1. Mg3Pb3S5Se [P3m1]: PET-OMAD-S (machine-learned potential) elastic tensor component C44 46.05 GPa
2. trigonal YbMn2Sb2 [P-3m1, No. 164]: PET-OMat-S (machine-learned potential) E_form -0.21 eV atom⁻¹
3. tetragonal ordered SrZr0.5Hf0.5O3 [P4/mmm, No. 123], at the lattice parameters of Sr2ZrTiO6: PW91 (remark: doubtful) harmonic mean of the directional hole effective masses 1.201 m_e
4. cubic LaRh3B [Pm-3m, No. 221], external pressure of 4 GPa: PBE ν_VRH 0.334, polycrystalline longitudinal elastic wave velocity vl 5.261 km/s, S-wave velocity of the polycrystalline material 2.625 km/s, ΘD (elastic) 352.1 K
5. α-tin: LDA ν_VRH 0.249, empirically predicted hardness HV 4.154 GPa, polycrystalline longitudinal elastic wave velocity vl 3.710 km/s, S-wave velocity of the polycrystalline material 2.145 km/s, ΘD (elastic) 221.1 K [experiment: Debye temperature 210 K (gray, calorimetric, low-temperature limit); Sn (I41/amd): Vickers hardness 5 kgf/mm², transverse speed of sound 1.67 km/s (293 K, isotropic solid); Sn (phase not stated): longitudinal speed of sound 3.32 km/s (plate (bulk) velocity); Sn (tetragonal, I41/amd): Poisson's ratio 0.33 (298 K)]
6. hexagonal ordered CsCdCl1.5Br1.5 [P-6m2, No. 187]: LDA (remark: doubtful) harmonic mean of the directional hole effective masses 0.980 m_e
7. Li4ZrTiSi2O10 [P4mm], +1.2% biaxial strain in the (001) plane: LAK harmonic mean of the directional hole effective masses 1.593 m_e, E(ε) − E(0) 1.851 meV per atom, average in-plane stress (tensile positive) 2.502 GPa
8. GaSbP2 [P-4m2], on the lattice of GaAlP2: PBEsol lowest optical phonon frequency at Γ (imaginary shown as negative) -97.35 cm^-1
9. rhombohedral ordered EuIn0.5Al1.5 [R-3m, No. 166]: SCAN net spin moment 2.39 μB/atom
10. rhombohedral magnesium metagermanate [R32, No. 155], (11-20) biaxial strain, ε = -0.8%: mBJ me* 0.41 m_e
11. orthorhombic Hf2ZrGeO8 [Pmm2, No. 25]: PBEsol mass density 8.377 g/cc, average nearest-neighbor distance ⟨dNN⟩ 2.003 angstrom, unit cell dimension a 3.499 angstrom, b lattice parameter 3.510 angstrom, lattice constant c 10.47 angstrom, average distance from the Ge site to its 4 nearest neighbors 1.963 angstrom
12. Au2O [Pn-3m]: PBEsol compression modulus 119 GPa
13. tetragonal MnFe [P4/mmm, No. 123]: PBE (remark: doubtful: the run may have ended in a false, metastable or unconverged electronic or spin state) atomic volume 10.5 Å³ per atom
14. Tl3SbS3 [R3m], +6.75% shear strain between [0001] and [1-100]: PBE (remark: doubtful: the k-points may have missed a band edge, or a crossing of bands) me* 0.28 m_e [experiment: unstrained Tl3SbS3 (R3m): electron mass 0.12 m_e (10 K, from exciton line shapes in wavelength-modulated reflection)]
15. trigonal GeIn3SbSe7 [P3m1, No. 156]: rev-vdW-DF2 atomic volume 25.4 Å³ per atom
16. ordered In0.75Ga0.25Se0.75S0.25, two-dimensional crystal: HSE06@PBE calculated smallest valence-to-conduction band gap at the same k-point 2.743 eV
17. AuCoPtSn [F-43m]: MACE-MPA-0 (machine-learned potential) (remark: without LO-TO splitting) highest-frequency Γ mode without LO–TO splitting 136 cm^-1
18. chalcopyrite silver gallium selenide: PBE0@PBE calculated smallest valence-to-conduction band gap at the same k-point 1.965 eV [experiment: band gap 1.8 eV (chalcopyrite, 298 K, direct)]
19. orthorhombic ordered SnS1.5Se0.5 [Pmc2_1, No. 26]: LDA (remark: doubtful) harmonic mean of the directional hole effective masses 0.669 m_e
20. Y2MgSe4 spinel: PBEsol mass density 4.479 g/cc, average nearest-neighbor distance ⟨dNN⟩ 2.659 angstrom, unit cell dimension a 11.54 angstrom, average distance from the Mg site to its 4 nearest neighbors 2.590 angstrom [experiment: a = 11.57 Å (spinel)]
21. tetragonal Mg2InPO2 [I4/mmm, No. 139]: PBEsol mass density 4.350 g/cc, average nearest-neighbor distance ⟨dNN⟩ 2.185 angstrom, unit cell dimension a 3.864 angstrom, lattice constant c 11.57 angstrom, average distance from the In site to its 2 nearest neighbors 2.351 angstrom
22. orthorhombic tin monoxide [Pmn2_1, No. 31], +1% strain along [001], no Poisson relaxation: PBEsol+D3(BJ) (remark: doubtful: it relaxed to a cell whose proportions differ from the given one's by over 8%) lowest optical phonon frequency at Γ (imaginary shown as negative) 83.11 cm^-1
23. orthorhombic Si2C3 [Imma, No. 74], external pressure of 6 GPa: rev-vdW-DF2 (remark: doubtful: the k-mesh, or the interpolation on it, may be too coarse) density of states within about 0.2 eV of the Fermi energy 0.230 states/eV per atom
24. WMoN2 [P3m1], +3.6% uniaxial strain along [11-20]: PBE atomic volume 10.4 Å³ per atom